Simulation summary

We ran DFT (PBEsol) on AgNa2KO2 in I4/mmm and found that its K_0 is 41 GPa.
We ran PET-OMat-S (machine-learned potential) on NbTiGe2Si2 in F222 and found that its G_Hill is 100.9 GPa, its Young's modulus (Voigt–Reuss–Hill average) is 245.0 GPa, its ν (Hill average) is 0.214, its longitudinal sound velocity v_l (polycrystalline) is 6.714 km/s, its transverse elastic wave velocity in the polycrystal is 4.048 km/s and its Debye temperature derived from elastic moduli is 535.8 K.
We ran HSE06 hybrid DFT on MoTi2SeTe5 in Cm (remark: doubtful: it includes the strain energy of another functional's geometry) and found that its enthalpy of formation is -0.58 eV atom⁻¹.
We ran WC on TaAu3 in Pm-3m and found that its electronic DOS in a window of about ±0.2 eV centered on the Fermi energy is 1.728 states/eV per atom and its Fermi velocity averaged over the Fermi surface is 2.069 10⁵ m/s.
When Hf3Te2 in I4/mmm (+2.4% (001) biaxial strain) is calculated with rVV10, the volume per atom is 26.4 Å^3/atom.
When C6H2B2Cl2O4 in P-1 is calculated with r²SCAN+D4 (remark: doubtful), the reciprocal of the direction-averaged inverse hole effective mass is 2.059 mₑ.
When NiCo5ZrGe6 in Cmm2 ((010) biaxial strain, ε_∥ = +2%, ε_⊥ = 0) is calculated with DFT (PBEsol), the electronic DOS in a window of about ±0.4 eV centered on the Fermi energy is 0.775 states/eV per atom, the spin polarization near the Fermi level is 1.17 %, the maximum local spin moment is 0.110 μ_B and the average in-plane stress (tensile positive) is 8.684 GPa.
When Be4KAs3 in P4/mmm is calculated with PBEsol+SOC (remark: doubtful: the gap is so narrow that the bands may be inverted), the m_e* is 0.40 mₑ.
When C12H8AgN5O3 in C2 is calculated with HSE06+D3(BJ), the m_e* is 2.38 mₑ.
When Al3Ti2In2Sb7 in R3m is calculated with DFT (PBEsol), the electronic DOS in a window of about ±0.4 eV centered on the Fermi energy is 0.402 states/eV per atom, the spin polarization near the Fermi level is -3.17 % and the maximum local spin moment is 0.221 μ_B.
When Ru12Mo in Im-3 is calculated with DFT (PBEsol), the electronic DOS in a window of about ±0.4 eV centered on the Fermi energy is 1.103 states/eV per atom.
In experiments on C7H7NO2S4 (P21/c), the volume is 11.97 Å³/atom (100 K, diffraction). We ran HSE06+D3 on C7H7NO2S4 in P2_1/c and found that its volume per atom is 12.2 Å^3/atom.
Experimentally, unstrained Fe3Al (Fm-3m) has a saturation moment per atom of 1.3 μB. We ran DFT-LDA on Fe3Al in Fm-3m (+2% biaxial strain in the (111) plane) and found that its magnetic moment per atom is 1.30 μ_B/atom.
We ran DFT (PBEsol) on Ga2CrSb2 in Ibam and found that its a-axis length is 5.911 Å, its lattice constant b is 11.66 Å, its lattice parameter c is 5.826 Å, its theoretical density is 7.194 g cm⁻³ and its average distance from each atom to its closest neighbor is 2.643 Å.
When Ni3Co3Ru in R3m ((0001) biaxial strain, ε_∥ = +2.25%, ε_⊥ = 0) is calculated with r2SCAN meta-GGA, the average distance from each atom to its closest neighbor is 2.501 Å, the minimum first-shell distance around Ni is 2.483 Å and the distance from Ni to its farthest first-shell neighbor is 2.584 Å.
We ran MACE-MPA-0 (machine-learned potential) on InAlCo4Zr4 in C2/m and found that its volume per atom is 16.7 Å^3/atom.
We ran r2SCAN meta-GGA on ZnBa3As2O in P4/mmm and found that its computed minimum direct band gap is 0.737 eV.
We ran DFT (PBEsol) on CaCuO2 in P21/m (at 4 GPa) and found that its volume per atom is 11.7 Å^3/atom.
We ran MACE-MPA-0 (machine-learned potential) on Mg2ZnGeO4 in C2/m and found that its volume per atom is 10.8 Å^3/atom.
We ran r2SCAN meta-GGA on Sn2PbMgTe4 in Imma (Imma chemical order, 62% hetero-pairs) and found that its enthalpy of formation is -0.47 eV atom⁻¹.
When Co5Hf in Cmmm is calculated with r²SCAN+rVV10, the electronic DOS in a window of about ±0.2 eV centered on the Fermi energy is 0.629 states/eV per atom, the spin polarization near the Fermi level is -56.91 % and the maximum local spin moment is 1.782 μ_B.
We ran r2SCAN meta-GGA on Cd5SeTe4 in I-4m2 and found that its C13 is 36.56 GPa, its C33 is 52.54 GPa, its C44 is 20.02 GPa, its ν (Hill average) is 0.349, its longitudinal sound velocity v_l (polycrystalline) is 3.295 km/s and its transverse elastic wave velocity in the polycrystal is 1.588 km/s.
We ran r²SCAN+rVV10 on Sc2CoCGe in C2/m and found that its electronic DOS in a window of about ±0.2 eV centered on the Fermi energy is 0.533 states/eV per atom.
When Pb3CdS2Se2 in R3m is calculated with GW (G₀W₀@r²SCAN), the computed minimum direct band gap is 1.030 eV.
When GaCoRbF6 in P-31m is calculated with WC, the electronic DOS in a window of about ±0.4 eV centered on the Fermi energy is 0.471 states/eV per atom, the spin polarization near the Fermi level is -89.41 % and the maximum local spin moment is 2.770 μ_B.
When C8H18N2Te4 in C2/m (at a pressure of 2 GPa) is calculated with rVV10, the reciprocal of the direction-averaged inverse hole effective mass is 1.949 mₑ.
When GeSi12C in R3m (+1.5% (0001) biaxial strain) is calculated with MACE-MPA-0 (machine-learned potential), the energy difference ΔE with respect to the unstrained lattice is 5.021 meV/atom and the average in-plane stress (tensile positive) is 2.736 GPa.
When a 2D sheet of ScGeBiTe4 (+1.5% in-plane biaxial strain) is calculated with vdW-DF2, the computed band gap is 0.79 eV.
We ran DFT (PBEsol) on L12 Co3Nb (ε_[001] = -1.6%, uniaxial) and found that its volume per atom is 11.5 Å^3/atom.
We ran DFT (PBEsol) on Ga2Tl2Se3S in Fmm2 and found that its m_e* is 0.32 mₑ.
We ran r2SCAN meta-GGA on Si7C3 in Cm and found that its a-axis length is 11.31 Å, its lattice constant b is 3.308 Å, its lattice parameter c is 8.525 Å, its theoretical density is 2.784 g cm⁻³, its average distance from each atom to its closest neighbor is 1.942 Å and its conventional unit-cell parameter β is 119.5 °.
When Eu4Sb2O in I4/mmm is calculated with r2SCAN meta-GGA, the magnetic moment per atom is 4.00 μ_B/atom.